Calculated properties

According to PBE+D3(BJ), ZnCl2 (zinc dichloride) (space group P42/nmc) has a calculated VBM–CBM gap of 3.79 eV.
According to SevenNet-0 (machine-learned potential), ZnPbO2 (space group P4mm) (pressurized to 3 GPa) has an atomic volume of 15.7 Å^3/atom.
According to PBE, Ni2Ga3 (space group P-3m1) has a c-axis resistivity scaling figure of merit (ρ0λ) of 18.46 10⁻¹⁶ Ω m².
According to PBE+D3, tetragonal magnesium difluoride (remark: without LO-TO splitting) has an ω_max(Γ) of 490 cm-1. In the lab, it shows a highest zone-centre phonon of 511.2 cm⁻¹ (rutile, single crystal, 300 K, Raman spectroscopy).
At the WC level, IrCuAl (space group Fmmm) shows a mean density of states in a window of roughly ±0.2 eV centred on EF of 0.431 states/eV per atom.
According to RPBE, CuZn2O3 (space group Cm) (remark: doubtful) has a mean density of states in a window of roughly ±0.4 eV centred on EF of 0.537 states/eV per atom.
According to r2SCAN+D3(BJ)-ATM, CdCl2 (space group R-3m) has a total (electronic + ionic) dielectric constant of 6.4.
According to PBE, TlAgNiF4 (space group I4mm) (remark: doubtful) has an electron effective mass of 1.56 mₑ.
At the PBE level, NaBr (space group F-43m) shows an energy relative to the rock-salt phase of 61.20 meV per atom.
At the PBEsol level, In3PAs2 (space group I-4m2) ((001) plane strained biaxially by +3%) shows a frequency of the lowest Γ-point optical mode (negative values denote imaginary frequencies) of 50.48 cm-1.
At the PBE level, Hf3SnO8 (space group Amm2) (under uniaxial strain of -0.75% in the [001] direction) shows an atomic volume of 11.4 Å^3/atom.
At the PBEsol level, Li2TaNbO6 (space group R3) (uniaxially strained by +1.6% along [0001], zero transverse strain) shows a hole conductivity effective mass (directional harmonic mean) of 1.792 mₑ.
According to PBEsol, MgZnO2 (space group R-3m) (-0.75% uniaxial strain along [0001]) has a frequency of the lowest Γ-point optical mode (negative values denote imaginary frequencies) of 168.3 cm-1 and a direction-averaged optical dielectric constant of 4.023.
According to PET-OMat-S (machine-learned potential), TiGeSi (space group F222) (+3% uniaxial strain along [001], other dimensions held) has an E_strained − E_unstrained of 12.56 meV per atom and a uniaxial stress σ (positive in tension) of 8.335 GPa.
According to SevenNet-0 (machine-learned potential), Mn3AlC (space group Pm-3m) has an atomic volume of 11.0 Å^3/atom.
According to PET-OMat-S (machine-learned potential), 1T-manganese ditelluride (remark: doubtful: it includes the strain energy of another functional's geometry) has a heat of formation of -0.24 eV/atom. As measured, MnTe2 (cubic, Pa-3) has a formation enthalpy of -123.4 kJ/mol (298 K).